A sheet of SnCuO2 in P4mm (1 layer) was studied in PBE+D3(BJ), where its work function equals 5.09 eV.
Within DFT (PBEsol), the point defect O_{i}^{0} in orthorhombic hafnium(IV) silicate in Pmn21 (48-atom supercell, referenced to the pure elements) is found to have an E_form of 1.78 eV.
Within DFT (PBE), LiAgO in P-42m is found to have a unit-cell edge length a of 4.479 Å and a c-axis lattice parameter of 8.972 Å.
Within r2SCAN+D3(BJ)-ATM, the point defect V_{Ce}^{0} in trigonal Ce2ZrS6 in P-3m1 (36-atom supercell, referenced to the pure elements) (remark: doubtful: it includes the strain energy of another functional's geometry) is found to have an E_form of 9.46 eV.
Within mBJ, a neutral Mg vacancy (site 2 of 2) in Mg2SnSiN4 in I-4 (32-atom cell) is found to have a calculated max. energy gap near EF of 1.092 eV and a calculated energy of the lowest unoccupied state relative to the highest occupied state of 0.556 eV.
Within DFT (PBE), a (0001) slab of ilmenite-type MnNiO3 in R-3 (t_film = 4.6 Å) (remark: not the ground state; doubtful) is found to have an electron affinity (EA) of 5.16 eV.
Within DFT (PBEsol), a (100) slab of monoclinic InGaO3 (t_film = 19.1 Å) is found to have an electron affinity (EA) of 4.99 eV.
Within DFT (r2SCAN), the point defect Al_{i}^{0} in trigonal In5AlAs6 in P3m1 (36-atom host supercell) is found to have a maximum host-atom displacement Δr_max of 0.682 Å.
A (100) slab of tetragonal hafnium titanate in I-4m2 (t_film = 3.9 Å) was studied in hybrid DFT (HSE06), where its calculated lowest direct bandgap equals 5.611 eV.
Within DFT (PBEsol), a (111) film of PtIn2 (about 15 Å thick, with Sn for the outermost In) is found to have a calculated band gap of 0.00 eV.
orthorhombic KNaBi8O12I2 in Immm was studied in DFT (r2SCAN), where its formation energy equals -1.17 eV per atom.
Within DFT (PBE), calcite-type gallium orthoborate is found to have a unit-cell edge length a of 4.626 Å and a c-axis lattice parameter of 14.43 Å. When GaBO3 (R-3c) is measured, a = 4.571, c = 14.192 Å (single crystal, 293 K, single-crystal X-ray diffraction).
Within SevenNet-l3i5 (machine-learned potential), ZrWC in P3m1 is found to have a shear modulus (VRH average) of 73.48 GPa, an isotropic Young's modulus in the Voigt–Reuss–Hill (VRH) scheme of 195.5 GPa, an elastic constant C11 of 282.3 GPa, an elastic constant C12 of 114.8 GPa, an elastic constant C13 of 159.5 GPa and an elastic constant C33 of 306.5 GPa.
Within PET-OMat-S (machine-learned potential), a (11-20) slab of trigonal SnGeSi4 in P3m1 (hydrogen-terminated film, 6.1 Å thick) is found to have a γ (relative to bulk and molecular H2) of 0.075 J m-2.
Within PET-OMat-S (machine-learned potential), ZrRuP in Pnma is found to have a V/N of 15.4 Å3/atom.
orthorhombic anhydrous cadmium sulfate in Cmcm was studied in DFT (LDA), where its calculated band gap equals 2.94 eV.
TaNbN2 in Pc was studied in AM05, where its energy of mixing ΔE_mix (reference states: NbN and TaN, both in space group I41md) equals -3.215 meV per atom.
HfZrN2 in I41/amd was studied in DFT (PBEsol), where its electronic density of states near the Fermi level (within about 0.2 eV) equals 0.299 states/eV per atom.
The point defect Sn_{Ta} in orthorhombic chromium(III) tantalate in Cmmm (doped at 1 in 4, biaxially strained by -3% in the (001) plane (tetragonal {001})) was studied in DFT (PBEsol), where its cell spin magnetic moment equals 11 μB and its largest local magnetic moment (spin contribution) equals 2.800 μB.
Within BLYP, rhombohedral InAlCTe in R3m is found to have a calculated max. energy gap near EF of 0.671 eV and a calculated energy of the lowest unoccupied state relative to the highest occupied state of 0.671 eV.
Within AM05, WZ aluminium arsenide is found to have a calculated lowest direct bandgap of 1.867 eV. Experimentally, AlAs (F-43m) has a smallest direct gap of 3.1 eV (0 K, at zone centre).
Within PBE+D3(BJ), rhombohedral Sc2SeTe2 in R-3m is found to have a formation energy of -1.35 eV per atom.
The (11-20) surface of h-MgO in P63/mmc (7.0 Å film) was studied in LAK, where its ionization energy equals 5.68 eV. Experimentally, MgO (Fm-3m) has an ionisation energy of 9.1 eV (UPS).
Within PW91, the (110) surface of Ni3Sn2Sb2 in C2/m (11.4 Å film) is found to have a calculated band gap of 0.00 eV.
Within PBE+D3(BJ), a sheet of ZrTiSnSe6 in Cm (1 layer) is found to have an electron affinity (EA) of 5.36 eV.
Within DFT (PBE), the point defect V_{La}^{0} in rhombohedral LaScH4 in R-3m (24-atom supercell, referenced to the pure elements) is found to have an E_form of 2.88 eV.
Within DFT (LDA), N substituting for C (next to 3 Ti and 3 V) in Ti3VAl2C2 in P3m1 (25% N) is found to have an electronic density of states near the Fermi level (within about 0.4 eV) of 0.479 states/eV per atom.
Within DFT (PBEsol), trigonal MoCrC2 in P-3m1 is found to have an electronic density of states near the Fermi level (within about 0.4 eV) of 0.459 states/eV per atom.
The (100) surface of ZrTiSi2 in Pmn21 (5.6 Å film) was studied in DFT (PBE), where its electronic density of states near the Fermi level (within about 0.2 eV) equals 0.540 states/eV per atom.
Within DFT (PBE), the point defect Te_{Hg}^{0} in tetragonal Hg2STe in P-4m2 (32-atom supercell at -0.5% (001) epitaxial strain) is found to have a cell spin magnetic moment of 1.926 μB and a largest local magnetic moment (spin contribution) of 0.433 μB.
Within DFT (PBE), tetragonal Mg2TeSe in P-4m2 is found to have a V/N of 31.2 Å3/atom.
monoclinic WMoS3Se in Cm was studied in rev-vdW-DF2, where its V/N equals 18.6 Å3/atom.